{"formula": "trigonal S2Sc2Te", "sg": "P-3m1, No. 164", "xc": "LDA", "computed smallest direct gap [eV]": 0.935}
{"formula": "hexagonal boron nitride", "xc": "LDA", "computed smallest direct gap [eV]": 4.450, "expt.": "BN (hexagonal (layered), P63/mmc): smallest direct gap = 6.42 eV (film, 300 K, photocurrent excitation spectroscopy)"}
{"formula": "rhombohedral BaGeO3 (barium metagermanate)", "sg": "R-3, No. 148", "case": "-0.5% biaxial strain in the (11-20) plane", "xc": "r2SCAN", "computed smallest direct gap [eV]": 4.331}
{"formula": "monoclinic Pb3S6Sn2Zn", "sg": "C2/m, No. 12", "case": "on the lattice of Pb3CdSn2S6", "xc": "HSE06", "computed smallest direct gap [eV]": 1.060}
{"formula": "zinc-blende cadmium(II) selenide", "sg": "F-43m, No. 216", "case": "+3% uniaxial strain along [110]", "xc": "GLLB-SC", "computed smallest direct gap [eV]": 1.263, "expt.": "unstrained CdSe (sphalerite, F-43m): band gap = 1.7 eV (300 K, direct)"}
{"formula": "BaSr3S4", "sg": "P4/mmm", "xc": "evGW0@r2SCAN", "computed smallest direct gap [eV]": 4.054}
{"formula": "orthorhombic Al2BiO8Sb", "sg": "Cmmm, No. 65", "xc": "MN12-SX", "computed smallest direct gap [eV]": 2.767}
{"formula": "rhombohedral ordered RuGe0.25Si0.75", "sg": "R3, No. 146", "xc": "optB86b-vdW", "computed smallest direct gap [eV]": 0.285}
{"formula": "monoclinic CdSSeZn", "sg": "Cm, No. 8", "case": "-1% biaxial strain in the (001) plane", "xc": "HISS", "computed smallest direct gap [eV]": 2.545, "expt.": "Cd0.5Zn0.5S0.5Se0.5 (wurtzite, P63mc): band gap = 2.43 eV (film, 300 K, optical transmission)"}
{"formula": "SrBi2O4", "sg": "C2/m", "xc": "HSE06+D3(BJ)", "computed smallest direct gap [eV]": 3.861}
{"formula": "tetragonal KP3", "sg": "I4/mcm, No. 140", "xc": "r2SCAN0", "computed smallest direct gap [eV]": 2.132}
{"formula": "monoclinic GaCl (gallium(I) chloride)", "sg": "C2/m, No. 12", "xc": "r2SCAN+D3(BJ)", "computed smallest direct gap [eV]": 0.911}